Task: estimate the r2SCAN result for tetragonal Al2 Bi3 O9 Ti1 in P4/mmm (remark: doubtful: it includes the strain energy of another functional's geometry).
Answer: formation energy -2.21 eV per atom

Task: estimate the SevenNet-l3i5 (machine-learned potential) result for orthorhombic lithium niobate in Pnma.
Answer: formation energy -2.40 eV per atom
In the lab, LiNbO3 (rhombohedral, R3c) shows a formation enthalpy of -1342 kJ/mol (powder, 298 K, oxide melt solution calorimetry with thermochemical cycle).

Task: estimate the SevenNet-l3i5 (machine-learned potential) result for spinel magnesium gallate.
Answer: formation energy -2.13 eV per atom

Q: What does PBE give for trigonal Ag1 Cu1 Ir1 Ru1 in P3m1?
A: The formation energy is 0.18 eV per atom.

Task: estimate the TPSS result for rhombohedral N2 Ti1 V1 in R3̄m (remark: doubtful: it includes the strain energy of another functional's geometry).
Answer: formation energy -1.44 eV per atom

Task: estimate the PBE result for hexagonal Cd1 Gd1 Hg1 in P6₃/mmc.
Answer: formation energy -0.41 eV per atom

Q: What does SCAN give for CSiO4 in P-3m1 (remark: doubtful: it includes the strain energy of another functional's geometry)?
A: The formation energy is -1.57 eV per atom.

Q: What does PET-OMat-S+D3(BJ) (machine-learned potential) give for MgPb2Zn3Se6 in P31m?
A: The formation energy is -0.56 eV per atom.

Q: What does PBE+U give for cubic Eu1 Os4 Pb12 in Im3̄?
A: The formation energy is 0.46 eV per atom.

Q: What does PBEsol give for orthorhombic Ge1 Si3 Ti2 V2 in Pmm2?
A: The formation energy is -0.44 eV per atom.

Task: estimate the r²SCAN+D3(BJ) result for Sn4Se5S3 in P3m1 (remark: doubtful: it includes the strain energy of another functional's geometry).
Answer: formation energy -0.49 eV per atom

Q: What does r²SCAN+rVV10 give for trigonal C2 Sb1 Ta1 in P3m1 (remark: doubtful: it includes the strain energy of another functional's geometry)?
A: The formation energy is 0.52 eV per atom.